Compound	Symmetry	System	Method	Remark	Result	observed
α-cristobalite SiO2	P41212	(001) surface, 10.7 Å film	HSE	-	calculated smallest direct gap 5.401 eV	bulk SiO2 (P42/mnm): optical gap 8.75 eV (single crystal, 290 K, optical absorption threshold)
Pd	Fm-3m	(111) surface, 6.7 Å film	GGA-PBE	-	near-Fermi-level density of states (DOS, window half-width ≈ 0.2 eV) 2.392 states/eV per atom	-
Mg3CdZn2O6	P3m1	-	GGA-PBEsol	-	electron band mass 0.29 mₑ	-
ordered Al0.5Ga0.5N	P3m1	neutral antisite Al on the Ga sublattice (site 2 of 2), supercell of 32 atoms	PBE0@PBE	-	calculated widest band gap in the vicinity of the Fermi level 4.947 eV; calculated E_gap (HOMO-LUMO) 4.947 eV	-
Heusler MnCo2Sb	Fm-3m	(110) facet, t_film = 6.3 Å	GGA-PBEsol	-	work function Φ 4.59 eV	-
ordered Hf0.5Zr0.5O2	Pmmn	(100) facet, t_film = 5.4 Å	r2SCAN+D3(BJ)	-	ionization potential 4.93 eV	-
ZrV2CN2	P3m1	(11-20) facet, t_film = 7.6 Å	r²SCAN	-	γ_surf 2.26 J m⁻²	-
Ga3AlO6	R3	neutral O interstitial, 40-atom cell	GGA-PBEsol	-	largest displacement magnitude among host-lattice atoms 0.719 Å	-
CrI3	P3112	two-dimensional (2D) nanosheet, 2 ML	DFT-LDA	-	ionization potential 5.82 eV	-
Al2NP	R3m	neutral vacant P site, biaxially strained by +0.75% in the (0001) plane (ordered-cell indices), supercell of 28 atoms	GGA-PBE	-	net spin magnetisation per cell 0.925 μB; largest local magnetic moment (spin contribution) 0.102 μB	-
ordered Hf0.5Ti0.5O2	P21/c	(001) facet, t_film = 7.8 Å	MACE-MPA-0+D3(BJ) (machine-learned potential)	-	γ_surf 1.46 J m⁻²	-
HfSSe	C2/m	two-dimensional (2D) nanosheet, 1-layer	HSE06@PBE	-	calculated smallest direct gap 1.509 eV	-
Ag3Cl2F	I4/mmm	-	GGA-PBE	-	elastic constant C33 59.79 GPa; elastic constant C44 3.31 GPa; maximum zone-centre phonon frequency ω_max of the modelled cell 261.0 cm^-1; Poisson's ratio (Hill) 0.423; longitudinal wave velocity of the polycrystalline aggregate 3.006 km s⁻¹; S-wave velocity of the polycrystalline material 1.096 km s⁻¹	-
Zr2CN	R-3m	(11-20) facet, t_film = 6.5 Å	GGA-PBEsol	-	work function Φ 3.18 eV	-
cubic Laves phase ZrNi2	-	neutral antisite Zr on the Ni sublattice, supercell of 24 atoms	GGA-PBE	-	mean radial displacement of the defect's first coordination shell (positive outward) 0.055 Å; largest displacement magnitude among host-lattice atoms 0.148 Å	-
In3AsSb2	I-4m2	neutral In vacancy (next to 4 Sb), 30-atom cell	GGA-PBEsol	-	mean radial displacement of the defect's first coordination shell (positive outward) -0.521 Å; largest displacement magnitude among host-lattice atoms 0.538 Å	-
ordered PtGe0.5Si0.5	Pmn21	(100) facet, t_film = 7.3 Å	GGA-PBE	-	γ_surf 1.22 J m⁻²	-
CrTaO4	Cmmm	(100) facet, t_film = 6.5 Å	GGA-PBE	-	largest local magnetic moment (spin contribution) 2.103 μB	-
ordered Na0.6K0.4F	R-3m	neutral vacant F site (site 2 of 3), supercell of 30 atoms	GGA-PBEsol	doubtful	net spin magnetisation per cell 0.125 μB; largest local magnetic moment (spin contribution) 0.003 μB	-
AlIn3Ga2As6	P1	-	GGA-PBEsol	-	volume per atom 25.4 Å³ per atom	-
MoPO5	P4/n	neutral vacant Mo site, supercell of 28 atoms	HSE06@PBE	-	calculated widest band gap in the vicinity of the Fermi level 3.004 eV; calculated E_gap (HOMO-LUMO) 3.004 eV; net spin magnetisation per cell 2 μB; largest local magnetic moment (spin contribution) 1.050 μB	-
Cs3HF2	Immm	(001) surface, 6.4 Å film	HSE06@PBE	-	calculated bandgap energy 3.64 eV	-
GeSb2Te4	R3m	Al substituting for Ge, 1 in 4	rev-vdW-DF2	-	lattice parameter a 4.267 Å; c-axis length 41.21 Å; average bond length at the dopant site (3 nearest neighbors) 2.784 Å; change in average atomic volume -0.679 %	-
Ge3SSeTe	P3m1	-	r²SCAN	-	calculated smallest direct gap 0.802 eV	-